Calculated properties

DFT-r2SCAN gives Sr₂GaTaO₆ (C2/m, no. 12) a mean phonon frequency (Sr) of 130 cm-1, a mean phonon frequency (Ga) of 240 cm-1, a mean phonon frequency (Ta) of 191 cm-1 and a mean phonon frequency (O) of 418 cm-1.

r²SCAN + spin-orbit coupling gives AgRhF₄ (P2₁/c, no. 14) (remark: The undoped crystal's own electrons and holes change the coefficient by 10 μV/K or more up to 10¹⁸ per cm³ at 600 K and up to 10¹⁹ at 900 K, and the second set's often at heavier doping and lower temperature too. Those values hang on the gap, and on giving electrons and holes the same relaxation time. r2SCAN usually makes a gap too narrow. HSE06 gives these bands a gap of 2.27 eV) a undoped carriers of each sign (600 K) of 1.6e+17 per cm³ and a undoped carriers of each sign (900 K) of 4.3e+18 per cm³.

r²SCAN + spin-orbit coupling predicts that Sr₄AsNTe (Cmcm, no. 63) (remark: The undoped crystal's own electrons and holes change the coefficient by 10 μV/K or more up to 10¹⁸ per cm³ at 600 K and up to 10¹⁹ at 900 K, and the second set's often at heavier doping and lower temperature too. Those values hang on the gap, and on giving electrons and holes the same relaxation time. r2SCAN usually makes a gap too narrow. HSE06 gives these bands a gap of 1.13 eV) has a undoped conductivity over relaxation time (600 K) of 0.0067 ×10¹⁸ per Ω m s and a undoped conductivity over relaxation time (900 K) of 0.11 ×10¹⁸ per Ω m s.

DFT-r2SCAN gives ilmenite LiNbO₃ a highest phonon frequency of 824 cm-1, a highest longitudinal phonon frequency at gamma of 824 cm-1, a mean phonon frequency of 369 cm-1, a Debye temperature of the mean phonon frequency of 708 K, a widest phonon gap of 0 cm-1 and a zero point energy of 68.6 meV/atom. Experimentally, LiNbO3 (hexagonal, R3c) has a Debye temperature of 560 K (single crystal).

r²SCAN+U+rVV10 gives Cs₂MoCl₆ (Fm3̄m, no. 225) a rms displacement along one axis at 298 K (Cs) of 0.162 Å, a rms displacement along one axis at 298 K (Mo) of 0.137 Å and a rms displacement along one axis at 298 K (Cl) of 0.161 Å.

DFT-r2SCAN predicts that Ba₃In₂O₅Se (P4/mmm, no. 123) has an electron Frohlich coupling of 1.77, an electron polaron binding of 61 meV, an electron polaron mass of 0.31 m_e, a hole Frohlich coupling of 5.52 and a mean longitudinal polar phonon of 34 meV.

HSE06 + spin-orbit coupling predicts that p-type carriers in fluorapatite (Ca₅(PO₄)₃F) (remark: The holes are so heavy that they may hop rather than move in bands, which the calculation assumes) has a Seebeck coefficient at 600 K (doping 1e+18 per cm³) of 810 μV/K, a Seebeck coefficient at 600 K (doping 1e+19 per cm³) of 612 μV/K, a Seebeck coefficient at 600 K (doping 1e+20 per cm³) of 414 μV/K and a Seebeck coefficient at 600 K (doping 1e+21 per cm³) of 219 μV/K.

DFT-HSE06 predicts that the Cu 2p3/2 core level of delafossite CuGaO2 (R-3m) has a binding energy from the valence band top of 929.49 eV.

DFT-r2SCAN predicts that skutterudite IrP₃ has an electron Frohlich coupling of 0.259, an electron polaron binding of 10 meV, an electron polaron mass of 0.79 m_e, a hole Frohlich coupling of 0.109, a hole polaron binding of 4.4 meV and a hole polaron mass of 0.15 m_e.

DFT-r2SCAN gives KH₄C₂PO₆ (P2₁, no. 4) a mean phonon frequency (K) of 118 cm-1, a mean phonon frequency (H) of 1630 cm-1, a mean phonon frequency (C) of 904 cm-1, a mean phonon frequency (P) of 632 cm-1 and a mean phonon frequency (O) of 505 cm-1.

DFT-r2SCAN gives Mo₃Sb₇ (Im3̄m, no. 229) a highest mode slope of 4.2 cm-1/GPa, a highest mode Gruneisen parameter of 2.03, a least Gruneisen parameter of modes from 50 cm-1 of -0.1 and a bulk modulus of 115 GPa. Experimentally, it has a bulk modulus of 112 GPa (cubic, single crystal, 300 K, inelastic x-ray scattering group velocities).

r²SCAN+rVV10 gives AuGaSe2 (P42/m) (at 300 K) a frequency below which heat is carried in 100 nm grains (50%) of 40 cm-1 and a frequency below which heat is carried in 100 nm grains (90%) of 125 cm-1.